Computed values

* Nb3Te4Se2 (C2/m): rev-vdW-DF2 mean atomic volume 25.0 Å³ per atom
* EuUS2 (R-3m): DFT-r2SCAN mean atomic volume 23.4 Å³ per atom
* Na6Ca(SO4)4 (P2_1/c): r2SCAN+rVV10 mean atomic volume 12.6 Å³ per atom
* rock-salt lead monoselenide (Fm-3m): HSEsol mean atomic volume 28.3 Å³ per atom; vs experiment: volume = 28.67 Å³/atom (298 K, diffraction)
* BiPdO4 (Cmmm): DFT-r2SCAN mean atomic volume 12.6 Å³ per atom
* Ca2CuH5 (Ama2): r2SCAN+rVV10 mean atomic volume 11.3 Å³ per atom
* In3TiSe3S2 (P3): r2SCAN+rVV10 mean atomic volume 26.6 Å³ per atom
* GaNb3O6 (P6_322): DFT-r2SCAN mean atomic volume 11.4 Å³ per atom
* RbAg2Se2 (P4/mmm): DFT-PBEsol mean atomic volume 24.8 Å³ per atom
* BaZn3Al2 (Cmcm): DFT-r2SCAN mean atomic volume 20.5 Å³ per atom
* In2GaAlP4 (P-42c): DFT-r2SCAN mean atomic volume 22.9 Å³ per atom
* Hf3WOs2N (Fd-3m): DFT-r2SCAN mean atomic volume 15.9 Å³ per atom
* SnS (P213), no spin: r2SCAN+rVV10 mean atomic volume 26.6 Å³ per atom; vs experiment: SnS (Pnma): volume = 24.54 Å³/atom (diffraction)
* silicon(IV) oxide (SiO2) (C2/m), non-spin-polarized: r2SCAN+rVV10 mean atomic volume 13.8 Å³ per atom; vs experiment: SiO2 (P3221): volume = 12.56 Å³/atom (298 K, diffraction)
* ThMn26Co27 (Pm-3m): DFT-r2SCAN mean atomic volume 11.8 Å³ per atom
* YbPd2Sn (Fm-3m): DFT-r2SCAN mean atomic volume 18.9 Å³ per atom; vs experiment: volume = 17.60 Å³/atom (diffraction)